First-principles data

Crystal	Symmetry	System	Theory	Remark	Result	measured
RuLiF<sub>6</sub>	P312	-	DFT-LDA	-	largest spin moment on one atom 1.483 μB	-
CrZnF<sub>6</sub>	R-3	uniaxial strain ε = +1.2% along [0001]	HISS	-	largest spin moment on one atom 1.731 μB; energy relative to the unstrained cell 0.376 meV/atom; uniaxial stress, positive in tension 0.810 GPa	-
rhombohedral lanthanum orthochromite	-	-	PBEsol+U	not the ground state	largest spin moment on one atom 2.915 μB	LaCrO3 (Pnma): ordered moment 2.8 μB (powder, for Cr, neutron diffraction)
rhombohedral GdOF	-	-	r2SCAN0	-	largest spin moment on one atom 6.902 μB	-